DFT results

cadmium magnesium zinc oxide (Cd$_{2}$Mg$_{3}$ZnO$_{6}$) in P1
functional: GGA-PBEsol
bulk modulus: 117 GPa

ordered Mg$_{0.4}$Zn$_{0.6}$Se$_{0.8}$Te$_{0.2}$ in Imm2, external pressure of 2 GPa
functional: r²SCAN
lattice constant a: 4.091 Å
lattice constant b: 4.112 Å
lattice constant c: 29.11 Å
density: 4.666 g/cm³
mean distance to the nearest neighbour: 2.491 Å
shortest distance from Zn to its first shell of neighbours: 2.450 Å

ordered In$_{0.8}$Al$_{0.2}$P$_{0.8}$Sb$_{0.2}$ in Imm2, uniaxially strained by +1.5% along [010], zero transverse strain
functional: r²SCAN
calculated smallest direct gap: 0.625 eV

chalcopyrite AgInS2 in I-42d, +3% shear strain between [100] and [001]
functional: B3LYP
lowest optical phonon at the zone centre (negative if imaginary): 41.89 cm⁻¹

ordered Mg$_{0.5}$Zn$_{0.5}$S$_{0.5}$Se$_{0.5}$ in R3m, +3% (10$\bar{1}$0) biaxial strain
functional: r²SCAN
remark: without LO-TO splitting
highest zone-center phonon: 368 cm⁻¹

delafossite silver indium oxide, uniaxial [1$\bar{1}$00] strain of -1.2%
functional: HSEsol
volume: 14 Å³ per atom
observed: unstrained AgInO2 (R-3m): volume 14.63 Å³/atom (diffraction)

Li2AgAuTiS4 in I222
functional: r2SCAN+D3(BJ)
remark: doubtful: the cell and its end members may not have kept one structure
energy of mixing from Li2Ag2TiS4 and Li2Au2TiS4 in the I-42m structure: -0.353 meV/atom

sodium manganese tin sulfide (Na$_{2}$MnSnS$_{4}$) in I$\bar{4}$, in the Na$_{2}$MnSnSe$_{4}$ lattice
functional: HSE12
magnetic moment: 0.0 μB per atom

NbPt$_{2}$ intermetallic in Immm, uniaxial [010] strain of +1%
functional: optB86b-vdW
density of states within about 0.2 eV of the Fermi level: 0.555 states/eV per atom
mean Fermi velocity: 6.152 10⁵ m/s
energy relative to the unstrained cell: 1.031 meV/atom
uniaxial stress, positive in tension: 2.168 GPa

ordered RbKAgAs$_{0.5}$P$_{0.5}$ in Pm
functional: PBEsol+D3
energy of mixing from RbKAgP and RbKAgAs in the P21/m structure: 0.551 meV/atom

ScInAl2N4 in Cm
functional: TASK
calculated smallest direct gap: 3.100 eV

strontium scandium zirconium oxide (SrSc$_{2}$ZrO$_{6}$) in P$\bar{3}$m1
functional: r²SCAN
elastic constant C13: 116.8 GPa
elastic constant C33: 260.0 GPa
elastic constant C44: 53.78 GPa
Poisson's ratio (Hill average): 0.342
longitudinal speed of sound in a polycrystal: 7.121 km/s
transverse speed of sound in a polycrystal: 3.492 km/s